Formula  Space group  Case  Functional  Atomic volume [A^3/atom]  measured
NbO2  Pbca  +2% biaxial strain in the (001) plane  PBE  11  unstrained NbO2 (I41/a): volume = 11.68 Å³/atom (diffraction)